GFN1-xTB (tight binding) predicts that rock-salt TiC (Fm-3m) (+0.75% biaxial strain in the (001) plane) has an average volume per atom of 9.9 Å³/atom. Measurements on unstrained TiC (Fm-3m) find a volume of 10.13 Å³/atom (diffraction).

MACE-MPA-0 (machine-learned potential) gives GaCuAsCl (Cc, monoclinic) (uniaxial strain ε = -0.75% along [010]) an average volume per atom of 24.0 Å³/atom.

SevenNet-l3i5 (machine-learned potential) gives Mn2OS (P21/m) (-0.8% biaxial strain in the (100) plane) (remark: doubtful: it relaxed to a cell whose proportions differ from the given one's by over 8%) an average volume per atom of 15.7 Å³/atom.

vdW-DF-cx gives AgAuPd₂ (Fm3̄m, cubic) an average volume per atom of 15.9 Å³/atom.

PBE+D3(BJ) gives BiTaPI (P3m1) an average volume per atom of 24.1 Å³/atom.

LDA gives Li2ZnSnS4 (I-42m) (+1.5% uniaxial strain along [100]) an average volume per atom of 20.1 Å³/atom.

PET-MAD-S 1.6 (machine-learned potential) predicts that AlIn₂NSb₂ (I4̄m2, tetragonal) has an average volume per atom of 25.5 Å³/atom.

LDA predicts that BaPbTiSnO6 (F-43m) (-2.4% uniaxial strain along [001]) has an average volume per atom of 12.6 Å³/atom.

PBEsol predicts that ZnCdSe₂ (P6₃mc, hexagonal) (biaxially strained by -1.5% in the (0001) plane) has an average volume per atom of 24.8 Å³/atom.

PBEsol predicts that Te₄Se₅ (P1, triclinic) (P1-ordered, unlike-pair fraction 89%) has an average volume per atom of 27.6 Å³/atom.

MACE-MPA-0 (machine-learned potential) predicts that Nb₃TaN₄ (Imm2, orthorhombic) (biaxially strained by +1.2% in the (001) plane) has an average volume per atom of 11.0 Å³/atom.

rev-vdW-DF2 gives WC-type niobium(III) nitride an average volume per atom of 11.0 Å³/atom. In experiments on it, the volume is 10.44 Å³/atom (diffraction).